Calculated properties

tetragonal Ag2Cs3I (space group No. 123), +1.5% strain applied along the [100] axis by HSE06 hybrid DFT => c-axis length 13.82 Å, theoretical density 4.153 g cm⁻³, mean NN distance 3.983 Å, d_min(Ag–first shell) 3.968 Å, maximum distance from Ag to its first-shell neighbors 4.672 Å, strain averaged over the two transverse directions -0.307 %
tetragonal C6TiW3Zr2 (space group No. 99), +1% isotropic strain within the (100) plane by r2SCAN meta-GGA => c-axis length 13.50 Å, theoretical density 10.46 g cm⁻³, mean NN distance 2.189 Å, d_min(Zr–first shell) 2.242 Å, maximum distance from Zr to its first-shell neighbors 2.324 Å, ε_⊥ (normal to the (100) plane) -0.724 %
tetragonal mercury oxide by DFT (PBEsol) (remark: doubtful) => c-axis length 4.801 Å, mean NN distance 2.400 Å
Zr2AgGa3 (space group R-3m) by r2SCAN meta-GGA (remark: doubtful) => c-axis length 12.83 Å
trigonal AgScSe2 (space group No. 164), +1.5% isotropic strain within the (10-10) plane by HSE06 hybrid DFT => c-axis length 6.774 Å, theoretical density 5.785 g cm⁻³, mean NN distance 2.748 Å, d_min(Ag–first shell) 2.843 Å, maximum distance from Ag to its first-shell neighbors 2.948 Å, ε_⊥ (normal to the (10-10) plane) -1.253 % [observed: unstrained AgScSe2 (orthorhombic, AgErSe2 type, P212121): density = 5.33 g/cm³ (X-ray density)]
trigonal GaN2Y (space group No. 164) by HSE06+D3 (remark: doubtful: two programs disagree under rev-vdW-DF2) => c-axis length 8.813 Å
YbFe2Ge2 (space group I4/mmm), spins ferromagnetic by r2SCAN meta-GGA => c-axis length 10.93 Å, theoretical density 8.608 g cm⁻³ [observed: YbFe2Ge2 (CeAl2Ga2 type, I4/mmm): a = 3.924, c = 10.503 Å]
tetragonal AsBaFHg (space group No. 129), at 1.5 GPa by r2SCAN meta-GGA (remark: doubtful) => c-axis length 9.152 Å
tetragonal ordered In4.5Ga0.5Pb (space group No. 123), +0.5% isotropic strain within the (010) plane by r2SCAN meta-GGA => c-axis length 12.53 Å, theoretical density 7.790 g cm⁻³, mean NN distance 3.247 Å
tetragonal Cr5Ga2Ti (space group No. 115), -1.5% strain applied along the [100] axis by r2SCAN meta-GGA (remark: doubtful) => c-axis length 4.652 Å, mean NN distance 2.340 Å, d_min(Ti–first shell) 2.318 Å
tetragonal Co5Sb5V4 (space group No. 82), +2% isotropic strain within the (100) plane by r2SCAN meta-GGA => c-axis length 5.863 Å, theoretical density 7.666 g cm⁻³, mean NN distance 2.413 Å, d_min(V–first shell) 2.346 Å, maximum distance from V to its first-shell neighbors 2.537 Å, ε_⊥ (normal to the (100) plane) -1.550 %
trigonal ordered WSe0.25Te1.75 (space group No. 156) by r²SCAN+rVV10 (remark: doubtful: two programs disagree under rev-vdW-DF2) => c-axis length 28.23 Å
C10H5F5Fe (space group P21/m), at 1 GPa by HSE06+D3 (remark: doubtful: two programs disagree under rVV10) => c-axis length 7.040 Å, volume change -7.270 % [observed: C10H5F5Fe (P21/m): a = 6.632, b = 10.479, c = 7.011 Å (single crystal, 100 K, single-crystal X-ray diffraction, on the paper's own axes)]
tetragonal Ge2LaTa2 (space group No. 139), +1.5% isotropic strain within the (100) plane by r2SCAN meta-GGA => c-axis length 12.40 Å, theoretical density 10.25 g cm⁻³, mean NN distance 2.792 Å, d_min(La–first shell) 3.203 Å, maximum distance from La to its first-shell neighbors 3.203 Å, ε_⊥ (normal to the (100) plane) -1.808 %
rhombohedral Co6Nb6Ta (space group No. 166), +1.5% isotropic strain within the (10-10) plane by r2SCAN meta-GGA => c-axis length 26.22 Å, theoretical density 9.714 g cm⁻³, mean NN distance 2.544 Å, d_min(Ta–first shell) 2.521 Å, maximum distance from Ta to its first-shell neighbors 2.530 Å, ε_⊥ (normal to the (10-10) plane) -1.057 %
Hf4RuAlC2 (space group P-6m2) by r2SCAN meta-GGA (remark: doubtful) => c-axis length 14.01 Å
Mg12Zn2In3Ga (space group P-6), +2% biaxial strain in the (10-10) plane by r2SCAN meta-GGA => c-axis length 6.877 Å, theoretical density 3.599 g cm⁻³, mean NN distance 2.872 Å, d_min(In–first shell) 2.908 Å, maximum distance from In to its first-shell neighbors 3.439 Å, ε_⊥ (normal to the (10-10) plane) -1.545 %
trigonal CdSSn (space group No. 156) by r2SCAN meta-GGA (remark: doubtful) => c-axis length 5.461 Å
trigonal Ba3Nb2O9Sn (space group No. 164), -2% isotropic strain within the (10-10) plane by r2SCAN meta-GGA => c-axis length 6.980 Å, theoretical density 6.991 g cm⁻³, mean NN distance 2.196 Å, d_min(Sn–first shell) 2.045 Å, maximum distance from Sn to its first-shell neighbors 2.075 Å, ε_⊥ (normal to the (10-10) plane) 1.651 %
triclinic C7H7ClO4 (space group No. 2), at 1 GPa by r²SCAN+D3(BJ) (remark: doubtful: two programs disagree under rVV10) => c-axis length 12.76 Å, volume change -6.139 % [observed: C7H7ClO4 (P-1): a = 3.729, b = 8.243, c = 13.056 Å (single crystal, 120 K, single-crystal diffraction, on the paper's own axes)]
trigonal Ba3Ge2O6Sr (space group No. 164), +2% isotropic strain within the (10-10) plane by HSE06 hybrid DFT => c-axis length 7.148 Å, theoretical density 5.380 g cm⁻³, mean NN distance 2.136 Å, d_min(O–first shell) 1.838 Å, maximum distance from O to its first-shell neighbors 1.844 Å, ε_⊥ (normal to the (10-10) plane) -1.577 %
trigonal Al3AsGaSb3 (space group No. 156), +1% isotropic strain within the (10-10) plane by DFT (PBEsol) => c-axis length 14.20 Å, theoretical density 4.374 g cm⁻³, mean NN distance 2.596 Å, d_min(Sb–first shell) 2.641 Å, maximum distance from Sb to its first-shell neighbors 2.691 Å, ε_⊥ (normal to the (10-10) plane) -0.673 %
Ni2AuIn (space group P4/mmm), +1.5% biaxial strain in the (100) plane by r2SCAN meta-GGA => c-axis length 3.639 Å, theoretical density 12.20 g cm⁻³, mean NN distance 2.683 Å, d_min(In–first shell) 2.683 Å, maximum distance from In to its first-shell neighbors 2.834 Å, ε_⊥ (normal to the (100) plane) -1.614 %
tetragonal Ga4HgInSe8 (space group No. 111) by DFT (PBEsol) (remark: doubtful) => c-axis length 11.55 Å